| compound | space group | functional | remark | result | expt. |
|---|---|---|---|---|---|
| Ba3 Fe1 O7 Rh1 | #107 | DFT-r2SCAN | the magnetic order is undecided | largest local moment 3.07 μ_B; net magnetization 0.34 T; magnitude of the spin polarization at the Fermi level 56 %; E(lowest non-FM order) − E(FM) 1 meV per magnetic atom | - |
| Fe5 Ni1 O8 | #166 | DFT-r2SCAN | - | largest local moment 3.68 μ_B; net magnetization 0.48 T; magnitude of the spin polarization at the Fermi level 100 %; E(lowest non-FM order) − E(FM) -273 meV per magnetic atom | - |
| Cd1 Co4 Sn1 Ti2 | #166 | DFT-PBEsol | - | largest local moment 0.76 μ_B; net magnetization 0.23 T; magnitude of the spin polarization at the Fermi level 76 %; E(lowest non-FM order) − E(FM) 12 meV per magnetic atom | - |
| Ca5 Fe3 O8 | #22 | r²SCAN+U | the magnetic order is undecided | largest local moment 3.43 μ_B; net magnetization 0.23 T; E(lowest non-FM order) − E(FM) -7 meV per magnetic atom | - |
| YRh2Sn | Fm-3m | DFT-r2SCAN | - | largest local moment 0.38 μ_B; net magnetization 0.12 T; magnitude of the spin polarization at the Fermi level 18 %; E(lowest non-FM order) − E(FM) 11 meV per magnetic atom | - |
| As1 Mn2 Rb1 S1 | #65 | r²SCAN+rVV10 | - | largest local moment 3.90 μ_B; net magnetization 0.00 T; E(lowest non-FM order) − E(FM) -500 meV per magnetic atom | - |
| As1 Li1 Mn2 Te1 | #129 | r²SCAN+rVV10 | - | largest local moment 4.05 μ_B; net magnetization 0.00 T; E(lowest non-FM order) − E(FM) -404.2 meV per magnetic atom | - |
| La1 O6 Os1 Ti1 | #13 | DFT-r2SCAN | - | largest local moment 1.26 μ_B; net magnetization 0.00 T; E(lowest non-FM order) − E(FM) -390 meV per magnetic atom | - |
| Hf5Al3 | P63/mcm | DFT-r2SCAN | - | largest local moment 0.11 μ_B; net magnetization 0.04 T; magnitude of the spin polarization at the Fermi level 3 %; E(lowest non-FM order) − E(FM) 2 meV per magnetic atom | - |
| Co3 Li1 Ni1 S4 | #111 | DFT-r2SCAN | the magnetic order is undecided | largest local moment 2.19 μ_B; net magnetization 0.15 T; magnitude of the spin polarization at the Fermi level 36 %; E(lowest non-FM order) − E(FM) -82 meV per magnetic atom | - |
| H1 Ni8 | #164 | DFT-r2SCAN | - | largest local moment 0.81 μ_B; net magnetization 0.00 T; magnitude of the spin polarization at the Fermi level 0.0 %; E(lowest non-FM order) − E(FM) -5 meV per magnetic atom | - |
| F6 Fe1 Si1 | #2 | r²SCAN+U | the magnetic order is undecided | largest local moment 3.52 μ_B; net magnetization 0.00 T; E(lowest non-FM order) − E(FM) 0.0 meV per magnetic atom | - |
| Fe1 Os1 Si2 V4 | #6 | DFT-r2SCAN | - | largest local moment 2.00 μ_B; net magnetization 0.00 T; magnitude of the spin polarization at the Fermi level 0.0 %; E(lowest non-FM order) − E(FM) -33 meV per magnetic atom | - |
| As2 F1 Mn2 Rb3 | #139 | DFT-PBE | - | largest local moment 3.58 μ_B; net magnetization 0.00 T; magnitude of the spin polarization at the Fermi level 0.0 %; E(lowest non-FM order) − E(FM) -442 meV per magnetic atom | - |
| O4 Ti1 V1 | #36 | r²SCAN+rVV10 | the magnetic order is undecided | largest local moment 0.83 μ_B | - |
| Gd1 Mo2 O6 Sr1 | #4 | r²SCAN+U | - | largest local moment 6.87 μ_B; net magnetization 0.00 T | - |
| Co1 Si1 Y1 | #129 | DFT-r2SCAN | - | largest local moment 0.09 μ_B; magnitude of the spin polarization at the Fermi level 22 % | - |
| NaCuNiF6 | P21 | r²SCAN+U | - | largest local moment 1.61 μ_B; net magnetization 0.00 T; E(lowest non-FM order) − E(FM) -146 meV per magnetic atom | - |
| Mn1 O6 P2 | #5 | DFT-PBE | - | largest local moment 4.00 μ_B; net magnetization 0.00 T; E(lowest non-FM order) − E(FM) -3 meV per magnetic atom | - |
| Fe3 Nb4 | #191 | DFT-r2SCAN | - | largest local moment 2.35 μ_B; net magnetization 0.59 T; magnitude of the spin polarization at the Fermi level 5 %; E(lowest non-FM order) − E(FM) 6 meV per magnetic atom | - |
| Au1 Bi1 K1 | #194 | DFT-r2SCAN | - | largest local moment 0.11 μ_B; net magnetization 0.04 T; magnitude of the spin polarization at the Fermi level 51 %; E(lowest non-FM order) − E(FM) 20 meV per magnetic atom | - |
| h-FeScO3 | - | r²SCAN+U | - | largest local moment 3.85 μ_B; net magnetization 0.00 T; E(lowest non-FM order) − E(FM) -179 meV per magnetic atom | FeScO3 (R3c): ordered moment = 3.71 μB (for Fe, roughly, at 5 K) |
| NiFeF6 | P4/m | r²SCAN+U | - | largest local moment 4.01 μ_B; net magnetization 0.00 T; E(lowest non-FM order) − E(FM) -61 meV per magnetic atom | - |
| BaNi4S4 | Cmmm | DFT-r2SCAN | the magnetic order is undecided | largest local moment 1.04 μ_B; net magnetization 0.35 T; magnitude of the spin polarization at the Fermi level 30 %; E(lowest non-FM order) − E(FM) 3.6 meV per magnetic atom | - |
| Fe1 Si2 Tb2 | #12 | DFT-r2SCAN | 4f moments left out | largest local moment 2.42 μ_B; net magnetization 0.00 T; magnitude of the spin polarization at the Fermi level 0.0 %; E(lowest non-FM order) − E(FM) -75 meV per magnetic atom | - |
| Mn(OH)3 | Cc | r²SCAN+rVV10 | - | largest local moment 3.37 μ_B; net magnetization 0.87 T; magnitude of the spin polarization at the Fermi level 100 %; E(lowest non-FM order) − E(FM) 28 meV per magnetic atom | - |
| LiMn3Fe2S6 | C2 | DFT-r2SCAN | - | largest local moment 4.08 μ_B; net magnetization 0.29 T; magnitude of the spin polarization at the Fermi level 100 %; E(lowest non-FM order) − E(FM) -285 meV per magnetic atom | - |
| Fe1 Rh2 Sn1 | #139 | DFT-r2SCAN | - | largest local moment 3.38 μ_B; net magnetization 0.81 T; magnitude of the spin polarization at the Fermi level 8 % | saturation moment per atom = 0.925 μB |
| Ag2 O6 Ru1 Sb1 | #148 | DFT-r2SCAN | - | largest local moment 1.35 μ_B; net magnetization 0.00 T; E(lowest non-FM order) − E(FM) -143 meV per magnetic atom | - |
| Cl6 Cs3 V1 | #14 | DFT-PBE | - | largest local moment 1.71 μ_B; net magnetization 0.00 T | - |
| Cl6 Cu1 Ni2 | #12 | r²SCAN+rVV10 | - | largest local moment 1.59 μ_B; net magnetization 0.00 T; E(lowest non-FM order) − E(FM) -2 meV per magnetic atom | - |
| A-site-ordered spinel CuInCr4S8 | - | DFT-r2SCAN | - | largest local moment 2.74 μ_B; net magnetization 0.00 T; E(lowest non-FM order) − E(FM) -4 meV per magnetic atom | ordered moment = 2.54 μB (A-site ordered spinel (breathing pyrochlore), for Cr, 2 K, powder neutron diffraction) |